First-principles data

## K2PdS2 (#71), neutral S vacancy, at the S-rich extreme
r²SCAN results
formation energy: 2.73 eV

## SrBe8Cd7Sn16P32 (#81), (110) facet
r²SCAN results
surface energy: 0.74 J/m2

## Sr2Sc2(B2O5)(BO3)2 (#2)
r²SCAN results
volume: 11.6 Å³/atom
experiment: volume = 11.60 Å³/atom (diffraction)

## wurtzite GaN (P63mc), V on Ga's site
the study of a defect in HSE06 (with r2SCAN's lattice and size correction) results
defect's donor level by HSE06, below the conduction-band bottom: 1.45 eV
defect's deepest level by HSE06, from the nearer band edge: 1.45 eV

## LaPd2GaSi (#129)
r²SCAN results
magnetic moment: 0.00 μB/atom

## Nb3V5 (#65), (001) facet
r²SCAN results
surface energy: 2.07 J/m2

## stannite Cu2CdSiTe4 (#121)
HSE06 results
calculated band gap: 1.32 eV

## Ba24Mn7SiO40 (I-4m2)
HSE06 results
remark: the magnetic order is undecided
magnetic moment: 0.04 μB/atom

## NdIrI (#166)
rev-vdW-DF2 results
volume: 30.9 Å³/atom

## PdSi64 (#215), F interstitial
the study of a defect (r2SCAN, against HSE06's band edges) results
defect's formation energy in mid-gap, under the growth that favours it: 2.03 eV
interstitial's formation energy in mid-gap, from its element: -2.20 eV

## YNi4Pt (#65), (130) facet
r²SCAN results
work function: 4.23 eV

## AgCuHgSnS4 (I-4)
r²SCAN results
formation energy: -0.35 eV/atom

## perovskite BaZrS3 (Pnma), (100) surface
r2SCAN+rVV10 results
ionization potential: 6.18 eV

## LN-type zinc metatitanate
a search for hops corrected in HSE06 (with a learned potential, which alone relaxed some or all structures) results
migration barrier for interstitial H in all three directions, by HSE06: 0.648 eV

## Bi3InTa12O36 (#8)
r2SCANh results
calculated band gap: 4.18 eV

## alumotantite (aluminum tantalate), (001) facet
the study of adsorption in HSE06 (starting from r2SCAN's structures) results
adsorption energy of CO by HSE06: -0.42 eV